Simulation summary

Mn3RuGe4 [R3] (at 4 GPa) was studied in PBE, where its V/N equals 13.6 Å³ per atom. Within WC, δ-NTi is found to have a D(E) averaged from about 0.2 eV below to about 0.2 eV above E_F of 0.421 states/eV per atom and a mean carrier speed at the Fermi energy of 7.084 10⁵ m/s. AlO7ScSi2 [C2, No. 5] was studied in PBEsol, where its ΔE_f equals -3.11 eV per atom. Within PBE, L21 AuCuZn2 is found to have a D(E) averaged from about 0.2 eV below to about 0.2 eV above E_F of 0.245 states/eV per atom and a mean carrier speed at the Fermi energy of 13.64 10⁵ m/s. Within r2SCAN+rVV10, CdMgTe2 [R3m, No. 160] is found to have a V/N of 34.0 Å³ per atom. F6PbSi [R-3, No. 148] (ε_biax = +1% in the (10-10) plane, all other strains zero) was studied in LDA, where its average nearest-neighbor distance equals 1.781 Å, its minimum first-shell distance around Pb equals 2.460 Å and its maximum distance from Pb to its first-shell neighbors equals 2.467 Å. KLiNb2O6 [R3] (on the lattice of LiAgNb2O6) was studied in WC, where its electron effective mass equals 2.19 m_0. AgAu3O2 [R-3m] (-0.75% biaxial strain in the (0001) plane) was studied in PBEsol, where its orientationally averaged effective hole mass (harmonic average) equals 0.291 m_0, its E(ε) − E(0) equals 0.378 meV atom⁻¹ and its average in-plane stress (σ_xx + σ_yy)/2 (tensile > 0) equals -0.518 GPa. Within PBEsol, Ga7AlP2As6 [R3] (+2.4% biaxial strain in the (0001) plane) is found to have a relative change in the (0001) interplanar spacing of -1.352 %. Within PBEsol, a nanosheet of OPb (+1% uniaxial strain along the shortest lattice vector) is found to have a valence band maximum below the vacuum level of 4.85 eV. RhSe2 [P63/mmc, No. 194] was studied in PET-OMAD-S (machine-learned potential) (remark: doubtful: it includes the strain energy of another functional's geometry), where its ΔE_f equals -0.15 eV per atom. CK6Te [P-6m2, No. 187] was studied in PBEsol, where its V/N equals 37.9 Å³ per atom. AlKO6Zr2 [P4/mmm, No. 123] was studied in LDA (remark: doubtful: the gap is so narrow that the bands may be crossed or inverted), where its computed E_g (direct) equals 0.456 eV. A nanosheet of Cl2Cu (ε_biax = +1% in plane) was studied in r2SCAN, where its D(E) averaged from about 0.2 eV below to about 0.2 eV above E_F equals 1.135 states/eV per atom and its largest on-site spin moment equals 0.000 Bohr magnetons. Within rev-vdW-DF2, Sn5S3Se7 [P3m1] is found to have a V/N of 25.4 Å³ per atom. cristobalite-type BO4P [I-4, No. 82] ((001) biaxial strain, ε = -0.8%) was studied in PBEsol, where its computed bandgap equals 7.33 eV. Fe [Im-3m] (-1.6% biaxial strain in the (001) plane) was studied in PBEsol, where its D(E) averaged from about 0.2 eV below to about 0.2 eV above E_F equals 0.931 states/eV per atom, its mean carrier speed at the Fermi energy equals 4.386 10⁵ m/s, its near-E_F spin polarization equals 38.77 % and its largest on-site spin moment equals 2.052 Bohr magnetons. Experiment gives unstrained Fe (α, Im-3m) an ordered moment of 2.175 μB (for Fe, 300 K, spin moment). Within r2SCAN, β-N4Si3 ((0001) biaxial strain, ε = +1.2%) is found to have a computed bandgap of 5.07 eV. In the lab, unstrained N4Si3 (amorphous) shows a band gap of 5.0 eV (approximate value). HfRuSi [F-43m] was studied in MACE-MPA-0 (machine-learned potential), where its longitudinal acoustic velocity (polycrystalline average) equals 4.752 km s⁻¹, its polycrystalline shear wave velocity equals 2.240 km s⁻¹ and its Debye temperature from elastic constants equals 284.9 K. Ag [C2/m] was studied in SCC-DFTB (tight binding), where its D(E) averaged from about 0.2 eV below to about 0.2 eV above E_F equals 0.336 states/eV per atom and its mean carrier speed at the Fermi energy equals 11.67 10⁵ m/s. hexagonal O3W [P6/mmm, No. 191] (at a pressure of 5 GPa) was studied in PBE, where its V/N equals 15.0 Å³ per atom. As measured, O3W (P6/mmm) at ambient pressure has a volume of 14.99 Å³/atom (diffraction). AsIn3PSb [Pm, No. 6] was studied in MACE-MPA-0 (machine-learned potential), where its Debye temperature from elastic constants equals 207.4 K. CrF3 [R-3c, No. 167] was studied in PBE, where its net magnetic moment μ equals 0.00 μB per atom. BiMnNa [P4/nmm, No. 129] ((110) biaxial strain, ε = +0.75%) was studied in PET-OMat-S (machine-learned potential), where its V/N equals 27.4 Å³ per atom. Within HSE06@PBE, NaLiNb2O6 [R3] is found to have a computed E_g (direct) of 5.162 eV. Within PBEsol, cubic AsB [F-43m, No. 216] (strained +1.12% in shear between [110] and [001]) is found to have a static relative permittivity of 10.0. wurtzite MgTe was studied in r2SCAN+D3(BJ), where its computed E_g (direct) equals 3.249 eV. In the lab, it shows a band gap of 3.49 eV (β, wurtzite, direct). Co5Ge2Si3 [C2/m, No. 12] was studied in PBE, where its D(E) averaged from about 0.2 eV below to about 0.2 eV above E_F equals 0.565 states/eV per atom, its near-E_F spin polarization equals -0.34 % and its largest on-site spin moment equals 0.509 Bohr magnetons. BiZr [P63/mmc, No. 194] was studied in r2SCAN, where its min. optical phonon freq. at Γ (imag. as negative) equals 65.48 cm^-1. HfLa4O12Zr2 [R-3, No. 148] (uniaxial [11-20] strain of +1%) was studied in PBEsol, where its average lateral strain equals -0.331 %. Within PBE, Ge2PbSi [Cm, No. 8] (keeping the SnSiGe2 lattice) is found to have a computed bandgap of 0.00 eV. MoReS2Te2 [Imm2] (+2.4% biaxial strain in the (001) plane, other dimensions held) was studied in PBEsol, where its D(E) averaged from about 0.4 eV below to about 0.4 eV above E_F equals 0.447 states/eV per atom, its E(ε) − E(0) equals 11.12 meV atom⁻¹ and its average in-plane stress (σ_xx + σ_yy)/2 (tensile > 0) equals 3.281 GPa.